DFT results

[HSE] SiAs2O7 (P6_3/m): computed E_g^dir = 5.54 eV, ρ_calc = 3.73 g/cm3, decomposition energy ΔE_d (compound minus competing phases) = 43 meV per atom
[rev-vdW-DF2] Mo8ZrO26 (P-1): computed E_g^dir = 1.60 eV
[r2SCANh] La2InN3 (C2/c): computed E_g^dir = 2.67 eV, computed energy gap including spin-orbit interaction = 2.67 eV, ρ_calc = 6.95 g/cm3, decomposition energy ΔE_d (compound minus competing phases) = 44 meV per atom
[HSE] ZrLu2S5 (Pnma): computed E_g^dir = 2.16 eV
[HSE] InZnNS (R3m): computed E_g^dir = 1.01 eV
[HSE] ZnHg4Br10 (R-3m): computed E_g^dir = 2.76 eV
[HSE] AgCu2Sc3Se6 (C2/m): computed E_g^dir = 1.75 eV
[HSE] BaZnC2O6 (R-3c): computed E_g^dir = 5.98 eV, ρ_calc = 4.26 g/cm3, decomposition energy ΔE_d (compound minus competing phases) = 29 meV per atom
[HSE] Sr2CeO4 (distrontium cerate) (Pbam): computed E_g^dir = 4.27 eV
[HSE] MgZnAsI (R-3m): computed E_g^dir = 1.81 eV
[r²SCAN] Zn5SeS4 (I-4): computed E_g^dir = 2.51 eV
[HSE] CuBaAsSe3 (P-3): computed E_g^dir = 2.30 eV
[r2SCAN+rVV10] BiCuOS (bismuth copper oxysulfide) (P4/nmm): computed E_g^dir = 0.91 eV [lab value: band gap = 1.07 eV (powder, infrared diffuse reflectance)]
[r²SCAN] KGeTaO5 (C2/c): computed E_g^dir = 3.98 eV
[HSE] CuAgGeSe3 (Cc): computed E_g^dir = 0.45 eV
[HSE] HfLu4Ge2O12 (Pmmn): computed E_g^dir = 5.98 eV, computed energy gap including spin-orbit interaction = 5.93 eV, ρ_calc = 9.06 g/cm3, decomposition energy ΔE_d (compound minus competing phases) = 7 meV per atom